Computed values

When RTP (RTP) is calculated with vdW-DF-cx, the elastic constant C33 is 164 GPa, the elastic constant C44 is 54.3 GPa and the elastic constant C66 is 44.7 GPa. When Lu (space group P63/mmc) is calculated with PBE0, the elastic constant C33 is 123 GPa, the elastic constant C44 is 39.7 GPa and the elastic constant C66 is 34.6 GPa. Measurements on it find a C33 of 80.9 GPa (295 K, measured values compiled by Hearmon), a C44 of 26.79 GPa (hcp, single crystal, 300 K, adiabatic) and a C66 of 29.12 GPa (hcp, single crystal, 77.2 K). We ran LDA on calcite calcium carbonate and found that its elastic constant C33 is 94.1 GPa, its elastic constant C44 is 38.4 GPa and its elastic constant C66 is 49.4 GPa. Experimentally, it has a C33 of 84 GPa (calcite), a C44 of 32.69 GPa (calcite, single crystal, 300 K) and a C66 of 43.3 GPa (calcite, single crystal). When LiIn intermetallic (space group Fd3̄m, No. 227) is calculated with optB86b-vdW, the elastic constant C33 is 37.7 GPa, the elastic constant C44 is 27.7 GPa and the elastic constant C66 is 27.7 GPa. In the lab, it shows a C44 of 26.66 GPa (single crystal, 293 K, ultrasonic). We ran LDA on NbRh3 (space group Pm-3m) and found that its elastic constant C33 is 474 GPa, its elastic constant C44 is 211 GPa and its elastic constant C66 is 211 GPa. When rock-salt sodium iodide is calculated with B3LYP, the elastic constant C33 is 26.0 GPa, the elastic constant C44 is 7.8 GPa and the elastic constant C66 is 7.8 GPa. When it is measured, the C44 is 7.4 GPa (295 K). When chalcopyrite ZGP is calculated with r2SCAN, the elastic constant C33 is 136 GPa, the elastic constant C44 is 71.3 GPa and the elastic constant C66 is 70.1 GPa. We ran rev-vdW-DF2 on fcc aluminium and found that its elastic constant C33 is 110 GPa, its elastic constant C44 is 30.0 GPa and its elastic constant C66 is 30.0 GPa. In experiments on it, the C44 is 28 GPa (fcc, single crystal, 300 K, literature measurements). When cubic nickel disulphide is calculated with optB86b-vdW, the elastic constant C33 is 158 GPa, the elastic constant C44 is 56.7 GPa and the elastic constant C66 is 56.7 GPa. We ran optB88-vdW on spinel-type potassium cadmium cyanide and found that its elastic constant C33 is 22.4 GPa, its elastic constant C44 is 1.7 GPa and its elastic constant C66 is 1.7 GPa. When B1 rubidium bromide is calculated with RPBE, the elastic constant C33 is 19.0 GPa, the elastic constant C44 is 4.2 GPa and the elastic constant C66 is 4.2 GPa. Experimentally, it has a C44 of 3.9 GPa (rock-salt, single crystal, 300 K). We ran HSEsol on cubic BZO (space group Pm3̄m, No. 221) and found that its elastic constant C33 is 346 GPa, its elastic constant C44 is 94.5 GPa and its elastic constant C66 is 94.5 GPa. We ran optB86b-vdW on NbSe3 (space group P21/m) and found that its elastic constant C33 is 97.2 GPa, its elastic constant C44 is 32.0 GPa and its elastic constant C66 is 18.2 GPa. We ran revPBE on chalcopyrite zinc germanium diarsenide and found that its elastic constant C33 is 88.1 GPa, its elastic constant C44 is 46.5 GPa and its elastic constant C66 is 45.3 GPa. When MgCr2O4 (space group Cmcm) is calculated with r2SCAN+U, the elastic constant C33 is 385 GPa, the elastic constant C44 is 134 GPa and the elastic constant C66 is 119 GPa. When sillenite-type Bi₁₂GeO₂₀ is calculated with HSEsol, the elastic constant C33 is 137 GPa, the elastic constant C44 is 26.9 GPa and the elastic constant C66 is 26.9 GPa. Experimentally, Bi12GeO20 (I23) has a C44 of 25 GPa (single crystal). We ran B3LYP on face-centered cubic iridium and found that its elastic constant C33 is 583 GPa. When NaCl-type thulium(II) telluride (4f in valence) is calculated with B3LYP, the elastic constant C33 is 80.6 GPa, the elastic constant C44 is 20.1 GPa and the elastic constant C66 is 20.1 GPa. In the lab, TmTe (Fm-3m) shows a C44 of 18.6 GPa. We ran PBE on karrooite (MgTi2O5) (space group Cmcm) and found that its elastic constant C33 is 240 GPa, its elastic constant C44 is 72.3 GPa and its elastic constant C66 is 51.6 GPa. We ran vdW-DF3-opt2 on titanium silicocarbide (Ti₃SiC₂) (space group P6₃/mmc, No. 194) and found that its elastic constant C33 is 360 GPa, its elastic constant C44 is 157 GPa and its elastic constant C66 is 141 GPa. When half-Heusler titanium nickel stannide is calculated with PBEsol, the elastic constant C33 is 246 GPa, the elastic constant C44 is 71.0 GPa and the elastic constant C66 is 71.0 GPa. We ran vdW-DF-cx on alpha-hafnium metal and found that its elastic constant C33 is 208 GPa, its elastic constant C44 is 52.2 GPa and its elastic constant C66 is 57.8 GPa. Measurements on it find a C33 of 196.9 GPa (hcp, single crystal, 298 K, contains 4.1 mass% Zr), a C44 of 55.7 GPa (hexagonal, single crystal, 293 K) and a C66 of 51.9 GPa (hexagonal, single crystal, 298 K). When cadmium silicon diphosphide (CdSiP₂) (space group I4̄2d, No. 122) is calculated with HSEsol, the elastic constant C33 is 118 GPa, the elastic constant C44 is 59.7 GPa and the elastic constant C66 is 57.4 GPa. We ran RPBE on γ-TiAl (space group P4/mmm) and found that its elastic constant C33 is 164 GPa, its elastic constant C44 is 107 GPa and its elastic constant C66 is 41.7 GPa. When rock-salt LaTe (space group Fm-3m) is calculated with r2SCAN+rVV10, the elastic constant C33 is 155 GPa, the elastic constant C44 is 9.2 GPa and the elastic constant C66 is 9.2 GPa. We ran MS2 on Th3P4-type La₃S₄ and found that its elastic constant C33 is 115 GPa, its elastic constant C44 is 30.9 GPa and its elastic constant C66 is 30.9 GPa. When Mn2SiO4 (space group Pnma) is calculated with LDA, the elastic constant C33 is 261 GPa, the elastic constant C44 is 41.9 GPa and the elastic constant C66 is 33.7 GPa. When perovskite potassium magnesium trifluoride is calculated with rev-vdW-DF2, the elastic constant C33 is 135 GPa, the elastic constant C44 is 46.7 GPa and the elastic constant C66 is 46.7 GPa. As measured, it has a C44 of 49.83 GPa. We ran PBEsol on ytterbium monotelluride (YbTe) (space group Fm3̄m, No. 225) and found that its elastic constant C33 is 122 GPa, its elastic constant C44 is 20.0 GPa and its elastic constant C66 is 20.0 GPa. When magnesia (MgO) (space group Fm3̄m, No. 225) is calculated with rVV10, the elastic constant C33 is 275 GPa, the elastic constant C44 is 144 GPa and the elastic constant C66 is 144 GPa. In experiments on it, the C44 is 156.13 GPa (single crystal, 298 K). When scheelite-type calcium molybdenum oxide is calculated with SCAN, the elastic constant C33 is 129 GPa, the elastic constant C44 is 36.9 GPa and the elastic constant C66 is 43.5 GPa. When CaMoO4 (I41/a) is measured, the C33 is 126 GPa (single crystal, 293 K), the C44 is 36.9 GPa (single crystal, 293 K) and the C66 is 45.1 GPa (tetragonal, single crystal, 298 K). When pyrochlore yttrium dititanate is calculated with BEEF-vdW, the elastic constant C33 is 327 GPa, the elastic constant C44 is 91.8 GPa and the elastic constant C66 is 91.8 GPa. In the lab, it shows a C44 of 97.18 GPa (single crystal, resonant ultrasound spectroscopy).